DFT results

The neutral H vacancy (Vac_H) in VTe2H (No. 160) (simulation box of 28 atoms) was studied in HSE06+D3(BJ), where its calculated largest spacing between adjacent energy levels near the Fermi level equals 0.715 eV, its calculated ε(lowest unoccupied) − ε(highest occupied) equals 0.715 eV, its total magnetic moment per cell equals 1 μB and its maximum site-projected spin moment equals 0.553 μB. Within HSE06+D3, CdI2-type silicon disulfide is found to have a calculated largest spacing between adjacent energy levels near the Fermi level of 2.261 eV and a calculated ε(lowest unoccupied) − ε(highest occupied) of 2.261 eV. Experiment gives CuGaS2 (I-42d) a band gap of 2.53 eV (with an exciton binding energy of 29 meV added, extrapolated to 0 K, by photoluminescence, on a single crystal). chalcopyrite copper gallium sulfide (No. 122) was studied in AM05, where its calculated largest spacing between adjacent energy levels near the Fermi level equals 1.087 eV and its calculated ε(lowest unoccupied) − ε(highest occupied) equals 1.087 eV. Ca2PtO4 (Cmmm) was studied in HISS, where its calculated largest spacing between adjacent energy levels near the Fermi level equals 4.048 eV and its calculated ε(lowest unoccupied) − ε(highest occupied) equals 4.048 eV. In the lab, undoped Al2SiO5 (kyanite, P-1) shows a band gap of 9.4 eV (300 K, normal-incidence specular reflectance). A Sb atom occupying an Al lattice site (SbAl) (site 4 of 4) in kyanite (Al2SiO5) (No. 2) (site fraction 1/8) was studied in optB88-vdW, where its calculated largest spacing between adjacent energy levels near the Fermi level equals 3.371 eV and its calculated ε(lowest unoccupied) − ε(highest occupied) equals 3.371 eV. YTlGeBr6 (P312) was studied in HISS, where its calculated largest spacing between adjacent energy levels near the Fermi level equals 4.462 eV and its calculated ε(lowest unoccupied) − ε(highest occupied) equals 4.462 eV. A Cd atom occupying an In lattice site (CdIn) in InAg2NaCl6 (No. 146) (14.3% Cd doping) was studied in DFT-HSE06, where its calculated largest spacing between adjacent energy levels near the Fermi level equals 3.064 eV, its calculated ε(lowest unoccupied) − ε(highest occupied) equals 0.000 eV, its total magnetic moment per cell equals 1 μB and its maximum site-projected spin moment equals 0.107 μB. When undoped Rb2ZrCl4Br2 (alloy, Fm-3m) is measured, the optical gap is 3.78 eV (optical band gap). In substituting for Zr in Rb2ZrCl4Br2 (C2/m) (1 in 4) was studied in DFT-PBEsol, where its calculated largest spacing between adjacent energy levels near the Fermi level equals 3.021 eV and its calculated ε(lowest unoccupied) − ε(highest occupied) equals 0.000 eV.